Calculated properties

- CdLaZn4 (space group P4/mmm): DFT (r2SCAN) computed band gap 0.00 eV
- Zr2Mg2SrO7 (space group Imm2): DD-RSH-CAM computed band gap 6.34 eV
- Zn4RhSc (space group F-43m), +2.4% uniaxial strain along [001]: TASK computed band gap 0.42 eV
- Zn4Cd2MgO7 (space group Cm), +1% biaxial strain in the (001) plane: hybrid DFT (HSE06) computed band gap 2.12 eV
- half-Heusler BiCoZr, -2% uniaxial strain along [110]: DFT-PBEsol computed band gap 0.98 eV
- Co2LuGe2 (space group I4/mmm), -1.5% uniaxial strain along [001]: SCAN computed band gap 0.00 eV
- InNiF6 (space group R-3): r2SCAN+rVV10 computed band gap 0.86 eV
- CuCl3 (space group C2/m), -1.2% uniaxial strain along [001]: PBEsol+DMFT computed band gap 0.00 eV
- trigonal Ti2C (space group R-3m): HSEsol computed band gap 0.00 eV
- ZnYScSSe3 (space group P1), on the lattice of ZnScInSSe3: hybrid DFT (HSE06) computed band gap 2.84 eV
- SnGe2SiS8 (space group P-4), on the lattice of SnGe2SiSe8: HISS computed band gap 4.10 eV
- CuCo3Ca2 (space group R-3m): hybrid DFT (HSE06) computed band gap 0.00 eV
- SnZrYC (space group P-3m1): HSEsol computed band gap 0.00 eV
- MoTaSi2C4 (space group P3m1), at 4 GPa: optB88-vdW computed band gap 0.00 eV
- PbCaF6 (space group Fm-3m), at 4 GPa: hybrid DFT (HSE06) computed band gap 6.36 eV
- OsGa3 (space group P42/mnm), +2.4% biaxial strain in the (001) plane: hybrid DFT (HSE06) computed band gap 1.12 eV
- RbVI6 (space group C2/m): TM computed band gap 0.00 eV
- CuAgGeS2Te (space group Cm): hybrid DFT (HSE06) computed band gap 1.19 eV
- AgRhMoW (space group Pmmm): hybrid DFT (HSE06) computed band gap 0.00 eV
- full-Heusler AlRu2Ta: hybrid DFT (HSE06) (remark: doubtful) computed band gap 0.41 eV
- TiSiP2 (space group Pm), on the lattice of ZrSiP2: rVV10 computed band gap 0.00 eV
- HgN2 (space group C2/m): sX-LDA computed band gap 1.10 eV
- scheelite-type BaMoO4 (space group I41/a), +2.4% uniaxial strain along [100], other dimensions held: PBEsol+U computed band gap 4.28 eV; vs experimental value: unstrained BaMoO4 (I41/a): band gap 4.43 eV (Urbach fit of absorption edge)
- CaMgGe3 (space group Pmn21): hybrid DFT (HSE06) computed band gap 0.00 eV
- ordered Ti0.75Hf0.25 (space group Amm2): WC computed band gap 0.00 eV
- GaAlMn2LaC (space group P4mm): hybrid DFT (HSE06) computed band gap 0.00 eV
- HfMgN2 (space group I41/amd), +3.6% uniaxial strain along [100]: DFT-PBEsol (remark: doubtful: two programs disagree under PBEsol) computed band gap 0.70 eV
- HgF (space group I4/mmm), at 2 GPa: HSE06+D3 (remark: doubtful: two programs disagree under rVV10) computed band gap 2.09 eV
- GaB3Sb2As2 (space group Cm): DFT (r2SCAN) computed band gap 0.00 eV
- MgLiCsS2 (space group I-4m2): PBE0 computed band gap 5.06 eV
- Al3PSb2 (space group P3m1), on the lattice of Ga3PSb2: hybrid DFT (HSE06) computed band gap 1.02 eV
- Ni3Sn4 (space group C2/m), +1.2% shear strain between [010] and [100]: GAM computed band gap 0.00 eV; vs experimental value: unstrained Ni3Sn4 (C2/m): band gap 0 eV (metallic, no gap)